## HfCo₂Si₂ (space group I4/mmm, no. 139)
LDA results
volume per atom: 13 A^3/atom

## half-Heusler LiMgAs
HSE06 results
theoretical bandgap: 2.0 eV

## SiGe (space group P-3m1), +3% biaxial strain in the (0001) plane
GFN1-xTB (tight binding) results
E_strain: 20.06 meV per atom
mean in-plane stress σ∥ (positive = tensile): 4.366 GPa

## rutile magnesium difluoride
GLLB-SC results
theoretical bandgap: 12.6 eV
experiment: band gap = 12.0 eV

## nickeline (NiAs) (space group P63/mmc), -2% biaxial strain in the (0001) plane
r2SCAN results
volume per atom: 14 A^3/atom
experiment: unstrained NiAs (P63/mmc): volume = 14.07 Å³/atom (diffraction)

## α-elemental tin, +1.5% isotropic strain within the (001) plane
PBEsol results
density of states within about 0.2 eV of the Fermi energy: 0.082 states/eV per atom
E_strain: 2.745 meV per atom
mean in-plane stress σ∥ (positive = tensile): 0.835 GPa

## YScGa₂N₄ (space group P4mm, no. 99), with the lattice vectors of YScIn₂N₄
LDA results
remark: doubtful: the gap is so narrow that the bands may be inverted
effective mass of electrons: 0.10 m₀

## InScN₂ (space group P3m1, no. 156)
PBEsol results
remark: without LO-TO splitting
maximum zone-center phonon frequency (no LO-TO splitting): 561 1/cm

## TiTaNb₂ (space group P4mm, no. 99), with the lattice vectors of TiTaMo₂
r2SCAN results
remark: doubtful
room-temperature resistivity: 40 μΩ·cm

## titanium(II) hydride (space group P4₂/mnm, no. 136)
r2SCAN results
formation energy: -0.3 eV per atom
experiment: TiH2 (phase not stated): formation enthalpy = -144.3 kJ/mol (298 K)

## TiZrVC₂ (space group R3m, no. 160)
PET-OMat-S (machine-learned potential) results
softest optical mode frequency at q = 0 (negative if unstable): 142.2 1/cm

## CuRhO₂ (space group R3̄m, no. 166), with the lattice vectors of NaRhO₂
PBEsol results
nearest-neighbor distance averaged over all atoms: 2.155 angstrom
mean bond length between the Cu site and its 6 nearest neighbours: 2.321 angstrom

## ZnCu₂Ge (space group Fm3̄m, no. 225)
MS2 results
formation energy: 0.1 eV per atom

## Y₂LuB₆ (space group R3̄m, no. 166)
WC results
theoretical bandgap: 0.0 eV

## CaMg₂As₂ (space group P3̄m1, no. 164)
PBE results
direction-averaged hole mass mh (harmonic mean): 0.239 m₀

## w-boron nitride (space group P6₃mc, no. 186), at 7.5 GPa
MACE-MPA-0 (machine-learned potential) results
volume per atom: 6 A^3/atom
experiment: BN (F-43m) at ambient pressure: volume = 5.91 Å³/atom (diffraction)

## Zn₂SeTe (space group P4̄m2, no. 115)
MACE-MPA-0 (machine-learned potential) results
volume per atom: 27 A^3/atom

## brucite (MgH₂O₂), applied [112̄0]–[11̄00] shear of +2.4%
LDA results
theoretical minimum direct energy gap: 4.410 eV

## CdZn₂S₃ (space group I4̄m2, no. 119)
PBEsol results
formation energy: -0.7 eV per atom

## ScAlN₂ (space group P4̄m2, no. 115), -1% isotropic strain within the (001) plane
PBEsol results
bulk modulus: 174 GPa

## wurtzite zinc(II) sulfide (space group P6₃mc, no. 186), +1% [0001] uniaxial strain
PBEsol results
polycrystalline shear wave velocity: 2.849 km/s
θD from the mean sound velocity: 353.8 K
experiment: unstrained ZnS (F-43m): transverse speed of sound = 2.776 km/s (295 K, Voigt-Reuss-Hill average of measured elastic constants); unstrained ZnS (β (cubic), F-43m): Debye temperature = 340 K (single crystal)

## rock-salt HfC (space group Fm-3m), +1% biaxial strain in the (001) plane
LDA results
ρ0λ along c: 29.14 10⁻¹⁶ Ω m²

## MgGeN2 (space group R3m), -0.75% biaxial strain in the (0001) plane
optB88-vdW results
volume per atom: 12 A^3/atom

## CrB-type NbB (space group Cmcm)
PBEsol results
total EPC strength λ: 0.231
300 K electron mean free path: 17.04 nm

## IrPt (space group P6̄m2, no. 187)
r2SCAN results
remark: doubtful
room-temperature resistivity: 23 μΩ·cm

## AlB2-type scandium diboride
PBEsol results
density of states within about 0.2 eV of the Fermi energy: 0.307 states/eV per atom
average Fermi velocity: 6.070 10⁵ m/s
unscreened plasma energy averaged over polarisation directions: 5.651 eV
ab-plane unscreened plasma frequency: 5.798 eV
ħω_p,c: 5.347 eV
direction-averaged ρλ: 9.711 10⁻¹⁶ Ω m²

## InGaAlP₃ (space group P3m1, no. 156)
GFN1-xTB (tight binding) results
arithmetic mean of the Voigt and Reuss shear moduli: 33.81 GPa
Hill Young's modulus EH: 87.47 GPa
C11: 119.8 GPa
C12: 46.42 GPa
C13: 41.94 GPa
C33: 135.7 GPa

## α-quartz SiO2 (space group P3121)
PET-MAD-S 1.6 (machine-learned potential) results
isotropic average of the lattice thermal conductivity tensor at 300 K: 6.390 W/mK
phonon thermal conductivity perpendicular to the c-axis at 300 K: 4.699 W/mK
κL along the c axis at 300 K: 9.773 W/mK
orientation-averaged phonon thermal conductivity at 300 K for isotopically pure material: 6.404 W/mK
experiment: thermal conductivity = 7.6 W/(m K) (low-quartz, 298 K, average over crystal directions), thermal conductivity = 6 W/(m K) (low quartz, single crystal, in the basal plane, 298 K), thermal conductivity = 12 W/(m K) (quartz, along c, normal conditions)

## La₄P₃Se (space group Pm3̄m, no. 221)
PET-OMAD-S (machine-learned potential) results
polycrystalline shear wave velocity: 1.944 km/s
θD from the mean sound velocity: 216.8 K

## CsHgBr₃ (space group Pm3̄m, no. 221), with the lattice vectors of CsCdBr₃
r2SCAN results
theoretical bandgap: 0.0 eV
experiment: unstrained CsHgBr3 (trigonal noncentrosymmetric, P32): band gap = 3.0 eV (powder, UV-vis diffuse reflectance)

## cadmium(II) telluride, under biaxial strain of +1.5% in the (001) plane, other dimensions fixed
HSE06@PBE results
theoretical bandgap: 1.3 eV
experiment: unstrained CdTe (F-43m): band gap = 1.44 eV

## AlBN₂ (space group P3m1, no. 156), -1.5% [11̄00] uniaxial strain
r2SCAN results
direction-averaged hole mass mh (harmonic mean): 0.824 m₀